Calculated properties

compound	space group	case	method	remark	result	experiment
TaNbCN	P-6m2	-2% biaxial strain in the (0001) plane	GGA-PBEsol	-	(0001) out-of-plane strain 0.680 %	-
C1 Ge1 Si1 Sn1	Pmn21	uniaxial strain ∥ [001]: +1%	GGA-PBEsol	-	calculated band gap 0.00 eV	-
Ge3 Si4 Sn3	Imm2	(001) in-plane biaxial strain of -0.75%	GGA-PBE	-	density of electronic states g(E) within roughly 0.2 eV on either side of the Fermi level 0.086 states/eV per atom; ΔE vs. the undeformed cell 1.046 meV/atom; mean biaxial stress (tension positive) -0.799 GPa	-
GaSn2	Fm-3m	-	GGA-PBEsol	-	mass density 6.507 g cm⁻³; average nearest-neighbor distance 2.942 Å; lattice parameter a 6.793 Å; average Ga-site bond length (8 nearest neighbors) 2.942 Å	-
potassium tantalum niobium oxide K3TaNb2O9	Cmmm	(001) in-plane biaxial strain of +1.6%	GGA-PBEsol	-	ΔE vs. the undeformed cell 8.769 meV/atom; mean biaxial stress (tension positive) 6.992 GPa	-
Ag1 Li1 Nb1 O6 Ta1	R3	-	GGA-PBE	-	mean atomic volume 12.0 Å³/atom	-
magnesium zinc oxide MgZn2O3	Cmc21	(001) in-plane biaxial strain of +3%	PET-MAD-S 1.6 (machine-learned potential)	-	ΔE vs. the undeformed cell 12.90 meV/atom; mean biaxial stress (tension positive) 5.431 GPa	-
Cd5Se3Te2	Imm2	+3.38% shear strain between [100] and [001]	PBE0@PBE	-	calculated band gap 1.53 eV	CdSe0.6Te0.4 (hexagonal, P63mc): band gap = 1.55 eV (film, optical absorption)
Si5C4Ge	Cm	-	PET-OMAD-S (machine-learned potential)	-	mean atomic volume 11.9 Å³/atom	-
Ca-In compound CaIn	Pm-3m	uniaxial strain ∥ [111]: +2%	r²SCAN	-	mean atomic volume 28.9 Å³/atom	-
Ba2ZrPbO6	P4/mmm	+3% biaxial strain in the (001) plane	PET-OMAD-S+D3(BJ) (machine-learned potential)	-	mean atomic volume 15.6 Å³/atom	-
V2MnGeP	P63/mmc	-	GGA-PBE	-	magnetic moment 0.00 μB/atom	-
Ge1 Nb3 O8	P4/mmm	-	GGA-PBE	without LO-TO splitting	highest Γ-point phonon frequency 621 cm-1	-
tetragonal perovskite PbTiO3	-	uniaxial strain ∥ [001]: -1.5%	PBE0	-	calculated band gap 3.90 eV	-
C3 Ge1 Si4	Cm	under uniaxial strain of +2% in the [001] direction, other dimensions fixed	PET-OMAD-S (machine-learned potential)	-	ΔE vs. the undeformed cell 4.985 meV/atom; stress along the uniaxial loading direction (positive for tension) 6.229 GPa	-
lithium indium gallium oxide Li2InGaO4	P-6m2	-	LDA+U	-	harmonic mean of the directional hole effective masses 1.480 mₑ	-
titanium niobium tungsten nitride Ti2Nb3WN6	P3m1	-	SevenNet-l3i5 (machine-learned potential)	-	softest optical mode frequency at q = 0 (negative if unstable) 38.57 cm-1	-
S1 Sb1 Te1 Tl1	Pmm2	-	rVV10	-	E_form -0.16 eV/atom	-
hafnium zirconium titanium oxide HfZrTi2O8	I-4	-	GGA-PBEsol	-	mass density 6.485 g cm⁻³; average nearest-neighbor distance 1.894 Å; lattice parameter a 4.936 Å; cell length c 10.37 Å; average Ti-site bond length (4 nearest neighbors) 1.847 Å	-
maricite NaMnPO4	-	-	GGA-PBEsol	not the ground state	magnetic moment 0.71 μB/atom	-
Co2Ge	Pnma	-	PET-OMat-S (machine-learned potential)	-	E_form -0.15 eV/atom	-
C1 Sn2 Te6	C222	-	SCAN	doubtful: it includes the strain energy of another functional's geometry	E_form 0.50 eV/atom	-
barium scandium tantalum oxide Ba2ScTaO6	P4/mmm	(110) in-plane biaxial strain of +1%	PET-OMat-S (machine-learned potential)	-	ΔE vs. the undeformed cell 2.453 meV/atom; mean biaxial stress (tension positive) 2.678 GPa	-
Ruddlesden-Popper Sr2SnO4	I4/mmm	-0.8% biaxial strain in the (110) plane	GGA-PBEsol	-	calculated minimum direct band gap 3.277 eV	unstrained Sr2SnO4 (Cmce): optical gap = 4.6 eV (roughly, at an unstated temperature, by optical absorption)
Bi3Sb5	Cm	-	HSE	-	calculated band gap 0.00 eV	-
HfZrO4	I41/a	+3% biaxial strain in the (001) plane	HSE06@PBE	-	calculated minimum direct band gap 5.777 eV	-
palladium telluride PdTe	R-3m	-	LDA	doubtful: it includes the strain energy of another functional's geometry	E_form -0.25 eV/atom	PdTe (P63/mmc): formation enthalpy = -9 kcal/mol (298 K)
Ti-Zn compound Ti3Zn	Pmm2	-	GGA-PBE	-	E_form -0.03 eV/atom	-
yttrium lutetium oxide YLuO3	P21/m	-	LDA	-	m_e* 0.84 mₑ	-
As1 Ga1 In1 P1	P3m1	(0001) in-plane biaxial strain of +1.2%	LDA	-	softest optical mode frequency at q = 0 (negative if unstable) 52.51 cm-1	-
t-PtBi2	-	(0001) in-plane biaxial strain of -1.2%	GGA-PBE	-	(0001) out-of-plane strain 1.420 %	-
sodium hydride Na2H	P-3m1	-	GGA-PBEsol	-	E_form -0.05 eV/atom	-